DFT results

[DFT (PBEsol)] magnesium aluminum oxide spinel [Fd-3m], +2% strain along the [110] axis, no transverse cell relaxation (remark: without LO-TO splitting): highest Γ-point phonon frequency = 725 cm-1; vs measured: unstrained MgAl2O4 (cubic spinel, Fd-3m): highest zone-centre phonon = 768 cm⁻¹ (single crystal, confocal Raman)
[PET-OMAD-S (machine-learned potential)] stannite Cu2HgGeS4 [I-42m] (remark: without LO-TO splitting): highest Γ-point phonon frequency = 364 cm-1
[DFT (PBEsol)] monoclinic GaAl3N4 [C2/m] (remark: without LO-TO splitting): highest Γ-point phonon frequency = 717 cm-1
[HSEsol] cubic Cd4LaY [F-43m], in the unit cell of Mg4LaY (remark: without LO-TO splitting): highest Γ-point phonon frequency = 148 cm-1
[DFT (r2SCAN)] monoclinic Cu3BiSe4 [C2/m] (remark: without LO-TO splitting): highest Γ-point phonon frequency = 238 cm-1
[DFT (PBEsol)] trigonal ScInAlN3 [P3m1], under 8 GPa (remark: without LO-TO splitting): highest Γ-point phonon frequency = 690 cm-1
[rVV10] CuScSe2 [Pmm2], at 0.5 GPa (remark: without LO-TO splitting): highest Γ-point phonon frequency = 283 cm-1
[DFT (r2SCAN)] orthorhombic YLu3Zr2P6 [Amm2] (remark: without LO-TO splitting): highest Γ-point phonon frequency = 344 cm-1
[DFT (PBEsol)] tetragonal Hf4AlPb [I422] (remark: without LO-TO splitting): highest Γ-point phonon frequency = 369 cm-1
[hybrid DFT (HSE06)] tetragonal LiIn2SbTe2 [I-4m2], ε_biax = +1.5% in the (110) plane (remark: without LO-TO splitting): highest Γ-point phonon frequency = 297 cm-1
[DFT (r2SCAN)] MoAs2 [C2/m], +2.25% shear strain between [001] and [010] (remark: without LO-TO splitting): highest Γ-point phonon frequency = 303 cm-1
[MACE-MPA-0 (machine-learned potential)] Ba2ScAuO6 [Fm-3m] (remark: without LO-TO splitting): highest Γ-point phonon frequency = 638 cm-1
[DFT (PBEsol)] tetragonal Sn3Ge2C [I-4m2] (remark: without LO-TO splitting): highest Γ-point phonon frequency = 438 cm-1
[PET-MAD-S 1.6 (machine-learned potential)] tetragonal ZnY2Sc [P4/mmm] (remark: without LO-TO splitting): highest Γ-point phonon frequency = 172 cm-1
[DFT (PBEsol)] cubic Mg4SSe3 [Pm-3m], [001] axis strained uniaxially by -1.5% (remark: without LO-TO splitting): highest Γ-point phonon frequency = 268 cm-1
[DFT (r2SCAN)] Pt3Rh [Pm-3m] (remark: without LO-TO splitting): highest Γ-point phonon frequency = 204 cm-1
[DFT (PBEsol)] tetragonal CdZn2S3 [I-4m2] (remark: without LO-TO splitting): highest Γ-point phonon frequency = 317 cm-1
[SevenNet-0 (machine-learned potential)] tetragonal Mg3Sc4Rh [P4/mmm] (remark: doubtful: it relaxed to a cell whose proportions differ from the given one's by over 8%; without LO-TO splitting): highest Γ-point phonon frequency = 207 cm-1
[PET-OMat-S (machine-learned potential)] tetragonal MgNbNi2 [P4/mmm] (remark: without LO-TO splitting): highest Γ-point phonon frequency = 285 cm-1
[hybrid DFT (HSE06)] beta-tin, [001] axis strained uniaxially by -1% (remark: without LO-TO splitting): highest Γ-point phonon frequency = 127 cm-1; vs measured: Sn (β-Sn, I41/amd): highest zone-centre phonon = 126.6 cm⁻¹ (Γ5 mode, zero-pressure value of fit to pressure data, Raman spectroscopy)
[DFT (PBEsol)] orthorhombic GaInNAs [Pmn2_1] (remark: without LO-TO splitting): highest Γ-point phonon frequency = 565 cm-1
[PBEsol+D3(BJ)] rhombohedral CsLi2P [R-3m] (remark: without LO-TO splitting): highest Γ-point phonon frequency = 494 cm-1
[DFT (PBEsol)] monoclinic AuGeAs2 [C2/m], ε_biax = +1.5% in the (010) plane (remark: without LO-TO splitting): highest Γ-point phonon frequency = 232 cm-1
[DFT (r2SCAN)] CaMn2As2 [P21/m] (remark: doubtful; without LO-TO splitting): highest Γ-point phonon frequency = 252 cm-1
[hybrid DFT (HSE06)] tetragonal LaRh2NiB [P4/mmm] (remark: without LO-TO splitting): highest Γ-point phonon frequency = 459 cm-1
[PET-OMat-S (machine-learned potential)] hexagonal Mg6AgGa2 [P-62m] (remark: without LO-TO splitting): highest Γ-point phonon frequency = 255 cm-1
[DFT (PBEsol)] monoclinic CdH4O2BrCl [Cm], in the unit cell of MgH4O2BrCl (remark: without LO-TO splitting): highest Γ-point phonon frequency = 3377 cm-1
[DFT (PBEsol)] orthorhombic CaPb2F6 [Immm], in the unit cell of SrPb2F6 (remark: without LO-TO splitting): highest Γ-point phonon frequency = 309 cm-1
[DFT (PBEsol)] tetragonal BaLaHf2O5 [P4/mmm] (remark: without LO-TO splitting): highest Γ-point phonon frequency = 540 cm-1
[HSE12s] cubic PdPtIn2 [Fm-3m] (remark: without LO-TO splitting): highest Γ-point phonon frequency = 147 cm-1
[hybrid DFT (HSE06)] tetragonal BeHg4Te5 [I-4] (remark: without LO-TO splitting): highest Γ-point phonon frequency = 413 cm-1
[DFT (r2SCAN)] rhombohedral LuAlB2O6 [R-3] (remark: without LO-TO splitting): highest Γ-point phonon frequency = 1262 cm-1